Computed values

Crystal; Symmetry; System; Functional; Remark; Result; measured
vysotskite (palladium sulfide); P4_2/m; uniaxially strained by +2.4% along [100]; SevenNet-l3i5 (machine-learned potential); -; cell volume per atom 18 Å^3/atom; unstrained PdS (P42/m): volume = 17.08 Å³/atom (diffraction)
orthorhombic MgNiGaO4; Imma; -0.5% (100) biaxial strain; MACE-MPA-0 (machine-learned potential); -; "E(ε) − E(0) 0.483 meV per atom; average in-plane stress (σxx + σyy)/2 (tensile > 0) -1.507 GPa"; -
tetragonal Cs2TeCl4I2; I4/m; -; GGA-PBEsol; -; "lattice constant a 7.909 Å; lattice constant c 10.29 Å; ρ_calc 4.073 g cm⁻³; mean nearest-neighbour distance 2.905 Å"; -
tetragonal Hf4ZrRh; P4/mmm; -; PET-OMAD-S (machine-learned potential); -; frequency of the lowest Γ-point optical mode (negative values denote imaginary frequencies) 50.70 cm⁻¹; -
LiMgPtSb; F-43m; -; BLYP; -; cell volume per atom 19 Å^3/atom; -
Magnéli phase Ti9O17; -; +2% (010) biaxial strain; GFN1-xTB (tight binding); -; cell volume per atom 10 Å^3/atom; unstrained Ti9O17 (P-1): volume = 10.53 Å³/atom (diffraction)
Co6Ga2Al; C2/m; -; r²SCAN; -; cell volume per atom 12 Å^3/atom; -
orthorhombic NbWNi2Rh2; Imm2; -; r2SCAN+rVV10; doubtful: it includes the strain energy of another functional's geometry; E_form -0.1 eV atom⁻¹; -